Simulation summary

Task: estimate the DFT-PBE result for LiPd2Cu (Fm-3m).
Answer: density ρ 8.686 g cm⁻³, nearest-neighbor distance averaged over all atoms 2.601 angstrom, cell parameter a 6.006 angstrom and average of the 8 shortest interatomic distances from the Cu site 2.601 angstrom

Q: What does PBE+D3(BJ) give for InB7N8 (Imm2)?
A: The density ρ is 3.058 g cm⁻³, the nearest-neighbor distance averaged over all atoms is 1.503 angstrom, the cell parameter a is 2.620 angstrom, the cell parameter along the b axis is 26.51 angstrom, the lattice parameter c is 4.730 angstrom and the average of the 3 shortest interatomic distances from the In site is 1.786 angstrom.

Task: estimate the DFT-PBE result for CoCuAl4 (P4/mmm).
Answer: density ρ 4.075 g cm⁻³, nearest-neighbor distance averaged over all atoms 2.467 angstrom, cell parameter a 4.171 angstrom, lattice parameter c 5.398 angstrom and average of the 10 shortest interatomic distances from the Co site 2.506 angstrom

Q: What does DFT-PBEsol give for Sn2SiGe3N8 (Cm)?
A: The density ρ is 6.563 g cm⁻³, the nearest-neighbor distance averaged over all atoms is 1.946 angstrom, the cell parameter a is 10.29 angstrom, the cell parameter along the b axis is 5.943 angstrom, the lattice parameter c is 6.001 angstrom and the angle β between the conventional lattice vectors a and c is 124.8 °.

Task: estimate the DFT-PBE result for CdMg3O4 (Cm).
Answer: density ρ 3.887 g cm⁻³, nearest-neighbor distance averaged over all atoms 2.016 angstrom, cell parameter a 12.22 angstrom, cell parameter along the b axis 3.373 angstrom, lattice parameter c 5.872 angstrom and angle β between the conventional lattice vectors a and c 118.4 °

Task: estimate the DFT-PBEsol result for TiMoRu2 (P4/mmm).
Answer: density ρ 10.08 g cm⁻³, nearest-neighbor distance averaged over all atoms 2.619 angstrom, cell parameter a 2.959 angstrom, lattice parameter c 6.513 angstrom and average of the 14 shortest interatomic distances from the Mo site 2.865 angstrom

Task: estimate the DFT-PBE result for Mg2Hg4S5Se (P3m1).
Answer: density ρ 5.736 g cm⁻³, nearest-neighbor distance averaged over all atoms 2.545 angstrom, cell parameter a 4.216 angstrom, lattice parameter c 20.50 angstrom and average of the 4 shortest interatomic distances from the Hg site 2.600 angstrom

Task: estimate the DFT (LDA) result for cubic zirconium(IV) carbide.
Answer: density ρ 6.903 g cm⁻³, nearest-neighbor distance averaged over all atoms 2.316 angstrom, cell parameter a 4.631 angstrom and average of the 6 shortest interatomic distances from the Zr site 2.316 angstrom
In experiments on it, the density is 6.5 g/cm³ and a = 4.693 Å.

Q: What does DFT-PBEsol give for CsRbFe4As4 (C2/m) (spins alternating (110) planes)?
A: The density ρ is 5.813 g cm⁻³ and the nearest-neighbor distance averaged over all atoms is 2.560 angstrom.

Q: What does DFT-PBEsol give for Ca2AsH (P4/mmm)?
A: The density ρ is 3.054 g cm⁻³, the nearest-neighbor distance averaged over all atoms is 2.522 angstrom, the cell parameter a is 4.703 angstrom, the lattice parameter c is 3.837 angstrom and the average of the 2 shortest interatomic distances from the Ca site is 2.352 angstrom.

Q: What does DFT-r2SCAN give for SnSrTa2O6 (P4/mmm)?
A: The density ρ is 8.387 g cm⁻³, the nearest-neighbor distance averaged over all atoms is 2.178 angstrom, the cell parameter a is 4.029 angstrom, the lattice parameter c is 8.102 angstrom and the average of the 12 shortest interatomic distances from the Sn site is 2.896 angstrom.

Task: estimate the PBE+D3(BJ) result for Ti3S2Se4 (P-3m1).
Answer: density ρ 4.909 g cm⁻³, nearest-neighbor distance averaged over all atoms 2.480 angstrom, cell parameter a 3.438 angstrom, lattice parameter c 17.30 angstrom and average of the 6 shortest interatomic distances from the Ti site 2.497 angstrom